DFT results

Formula, Space group, System, Functional, Result, expt.
Mg4Pt2PdAu, R-3m, "Ga substituting for Pt, 1 in 8", GGA-PBEsol, density of states within about 0.4 eV of the Fermi level 0.330 states/eV per atom, -
tetragonal HfPt12Sc3, "P4/mmm, #123", "neutral Pt vacancy (site 1 of 5), 32 atoms/cell", LAK, density of states within about 0.4 eV of the Fermi level 0.525 states/eV per atom, -
monoclinic SSc2Zr, "C2/m, #12", -, r2SCAN meta-GGA, density of states within about 0.4 eV of the Fermi level 0.937 states/eV per atom; shear modulus (Hill average) 23.52 GPa; Young's modulus (Hill average) 64.01 GPa; Poisson's ratio (Hill average) 0.361; longitudinal speed of sound in a polycrystal 5.120 km/s; transverse speed of sound in a polycrystal 2.389 km/s, -
orthorhombic Al3PtRu2, "Cmmm, #65", -, GAM, density of states within about 0.4 eV of the Fermi level 0.391 states/eV per atom, -
D03 triiron silicide, -, -, r2SCAN meta-GGA, density of states within about 0.4 eV of the Fermi level 0.746 states/eV per atom; spin polarisation near the Fermi level -43.47 %; largest spin moment on one atom 2.659 μB, "ordered moment 1.35 μB (DO3 ordered, for Fe, polarized neutron diffraction)"
cubic Hf6PtSn, "Pm-3, #200", "Au replacing Pt, substitution level 1/4", HSE06 hybrid DFT, density of states within about 0.4 eV of the Fermi level 0.634 states/eV per atom, -
hexagonal GaNiV, "P-6m2, #187", "Pb replacing Ga, substitution level 1/12", r2SCAN meta-GGA, density of states within about 0.4 eV of the Fermi level 0.971 states/eV per atom, -
rhombohedral CuFeSb, "R-3m, #166", -, DFT-LDA, density of states within about 0.4 eV of the Fermi level 0.774 states/eV per atom; spin polarisation near the Fermi level -36.87 %; largest spin moment on one atom 1.734 μB, "CuFeSb (P4/nmm): ordered moment 1.5 μB (for Fe, neutron powder diffraction)"